- CaRb₂H₄ in I4/mmm, (110) biaxial strain, ε = -1%: WC volume per atom 20.3 Å³/atom [expt.: unstrained CaRb2H4 (I4/mmm): volume 21.43 Å³/atom (diffraction)]
- ordered Sn₀.₅Si₀.₅O₂ in Ima2: LDA volume per atom 23.3 Å³/atom
- TiSrO₃ in Amm2: GW (G0W0@PBE) calculated minimum vertical band gap 3.815 eV [expt.: TiSrO3 (cubic perovskite): smallest direct gap 3.75 eV (Γ-Γ)]
- MoWSe₂Te₂ in Cm, +1.2% uniaxial strain parallel to [010]: LDA electron effective mass 0.53 m_0
- GeBi₂Te₄ in R3m, (0001) biaxial strain, ε = +3%: HSEsol (remark: doubtful: the step to a band edge, which was taken from another method's bands, may not hold here) calculated E_gap 0.21 eV [expt.: unstrained GeBi2Te4 (R-3m): band gap 0.23 eV]
- Sc2YAlSb4 in Pmmm, at 5 GPa: SCAN average DOS within approximately ±0.2 eV of the Fermi level 0.220 states/eV per atom
- Au₃Sb₂Sn in Cmmm: PET-OMat-S (machine-learned potential) volume per atom 23.5 Å³/atom
- GeSe, freestanding sheet: HSE06@PBE valence band maximum below the vacuum level 4.77 eV
- Hf₅CN₄ in R3̄m, -1.5% uniaxial strain parallel to [11̄00]: PBE average lateral strain 0.402 %
- GaCoHf in P6̄2m, (101̄0) biaxial strain, ε = -4.5%: SevenNet-l3i5 (machine-learned potential) strain energy per atom 27.21 meV/atom, average in-plane stress (tensile positive) -7.234 GPa
- HfSrO₃ in P4/mbm: SevenNet-0 (machine-learned potential) relative energy E_rel (reference: I4/mcm structure) 3.52 meV/atom
- CuGaSiO4 in Cc, +1.5% biaxial strain in the (001) plane: PBE strain energy per atom 2.438 meV/atom, average in-plane stress (tensile positive) 2.156 GPa
- tetragonal GeO₂, +3% shear deformation between [110] and [001]: PBE average nearest-neighbour interatomic distance 1.889 Å, shortest O–X distance (X in the first shell) 1.878 Å, longest O bond length in the first coordination shell 1.950 Å
- WTaS₂Se₂ in P3m1, (0001) biaxial strain, ε = +2.4%: PBE average DOS within approximately ±0.2 eV of the Fermi level 0.426 states/eV per atom
- ordered W₀.₅Mo₀.₅Se₂, freestanding sheet: optB88-vdW (remark: without LO-TO splitting) highest Γ-point phonon frequency 327 cm^-1
- TaHf in Cmmm: PBE lattice parameter along the a axis 3.439 Å, cell length b 4.799 Å, c-axis lattice parameter 4.841 Å, crystal density 14.94 g/cm^3, average nearest-neighbour interatomic distance 2.952 Å, shortest Ta–X distance (X in the first shell) 2.952 Å